DFT results

crystal  symmetry  case  measured  theory  remark  calculated direct band gap [eV]
rhombohedral BiSbSe2Te  R3m  2D form, 1-layer slab  bulk BiSbSe2Te (alloy, R-3m): band gap 0.26 eV (5 K, onset of infrared transmittance)  HSE06@PBE  -  1.806
ilmenite-type zinc metatitanate  -  -  band gap 3.06 eV  PW91  -  3.030
Cu2GeSe3  Cc  -  band gap 0.81 eV (300 K, optical absorption edge)  r2SCAN meta-GGA  doubtful: the gap is so narrow that the bands may be crossed or inverted  0.122
brookite titanium dioxide  -  -  band gap 3.0 eV (brookite)  HSE06 hybrid DFT  -  3.895
cubic lithium oxide (Li2O)  Fm-3m  (111) slab, t_film = 10.5 Å  -  HSE06@PBE  -  4.271
wurtzite cadmium oxide  -  -  CdO (rocksalt, Fm-3m): smallest direct gap 2.35 eV (direct optical gap)  HSE06 hybrid DFT  -  1.122
β-AgMgSb(100) surface  -  t_film = 4.5 Å  -  PBE+D3  doubtful: the gap is so narrow that the bands may be crossed or inverted  0.138
zinc oxide (ZnO)  -  (10-10) slab, t_film = 11.2 Å  bulk ZnO (wurtzite, P63mc): band gap 3.2 eV  DFT (PBE)  -  0.952
cubic aluminum nitride (AlN)  Fm-3m  (001) slab, t_film = 12.2 Å  AlN (F-43m): smallest direct gap 5.93 eV (film, spectroscopic ellipsometry)  DFT (PBEsol)  -  3.392
β-cesium chloride(001) surface  -  t_film = 10.4 Å  bulk CsCl (Pm-3m): band gap 8.3 eV  HSE06@PBE  -  5.943
tetragonal YInN2(001) surface  I4_1/amd  t_film = 11.6 Å  -  DFT (PBEsol)  doubtful: the gap is so narrow that the bands may be crossed or inverted  0.237
orthorhombic zinc germanium nitride(010) surface  Pna2_1  t_film = 9.7 Å  bulk ZnGeN2 (Pna21): band gap 3.2 eV (powder, diffuse reflectance at room temperature)  HSE06@PBE  -  2.821
monoclinic SnGeBi4Te8  C2/m  2D form, 1-layer slab  -  HSE06@PBE  -  1.285
monoclinic LiPS3(110) surface  C2/m  t_film = 22.5 Å  -  PBE0@PBE  -  3.893
rhombohedral CdHgSSe(11-20) surface  R3m  t_film = 4.2 Å  -  DFT (PBEsol)  -  1.531
SiGeO4  Cmmm  (100) surface, 12.3 Å film  -  revPBE  -  2.482